We ran r2SCAN+rVV10 on sodium tetrafluoroaurate (NaAuF$_{4}$) [#140] and found that its V/N is 13.3 Å3/atom. Measurements on it find a volume of 13.90 Å³/atom (diffraction). We ran r2SCAN+U on Br3 I3 Mn1 Tc1 [#143] and found that its V/N is 35.2 Å3/atom. We ran r2SCAN on B1 Ir3 Rh3 Sc2 [#160] and found that its incompressibility is 241 GPa. When B1 Be1 Nb1 [#187] is calculated with PBE, the formation energy from the elements is -0.67 eV atom⁻¹. When As2 Na2 Pt1 [#14] is calculated with r2SCAN, the formation energy from the elements is -0.64 eV atom⁻¹. We ran r2SCAN on Ca3MnS4 [Cmmm] and found that its V/N is 21.7 Å3/atom. We ran PBE on Li1 P1 Sr1 [#189] and found that its V/N is 22.5 Å3/atom. We ran r2SCAN+U on vanadium dioxide(M2) (remark: the magnetic order is undecided) and found that its site magnetic moment (max.) is 0.85 μB, its net magnetization is 0.39 T and its E(lowest non-FM order) − E(FM) is 0.0 meV per magnetic atom. When Br1 Ga2 Li1 S2 [#156] is calculated with r2SCAN, the magnetic moment per atom is 0.00 μ_B/atom. We ran r2SCAN with independent particles and HSE06's gap, at 589 nm on F6 Ir1 Li1 Rb2 [#225] (gap: HSE06, wavelength: 589, thickness: 500) and found that its index of refraction at λ = 589 nm (if hν is below the direct bandgap) is 1.59 and its birefringence at 589 nm (if below the direct band gap) is 0.000. When tungsten sulfoselenide (WSeS) [#62] is calculated with HSE06, the calculated E$_{g}$ is 1.55 eV. Experiment gives WSeS (P3m1) an optical gap of 1.84 eV (film, 1 layer, photoluminescence band centre). We ran r2SCAN on Au1 Bi1 Sr1 [#187] and found that its modulus of rigidity is 17 GPa and its elastic modulus (E) is 44 GPa. We ran r2SCAN+U on perovskite potassium nickel trifluoride [#221] and found that its site magnetic moment (max.) is 1.74 μB, its net magnetization is 0.00 T and its E(lowest non-FM order) − E(FM) is -72.3 meV per magnetic atom. Experiment gives it an ordered moment of 2.2 μB (cubic, for Ni, 4.2 K). When Al2 Pt2 Y1 [#129] is calculated with r2SCAN, the mass density is 9.74 g/cm³, the energy above the convex hull of competing phases is 2 meV atom⁻¹, the E$_{coh}$ per atom is 5.74 eV atom⁻¹ and the N(E$_{F}$) is 0.57 per eV per atom. We ran r2SCAN on CrB-type yttrium monosilicide and found that its modulus of rigidity is 70 GPa and its elastic modulus (E) is 168 GPa. When Mn1 O3 Tc1 [#148] (double counting: following, kelvin: 600) is calculated with PBEsol+DMFT at 600 K, paramagnetic, the energy gap from paramagnetic DMFT is 1.8 eV, the largest screened local moment along one axis from paramagnetic DMFT is 4.8 μB and the largest equal-time local moment along one axis in DMFT is 4.82 μB.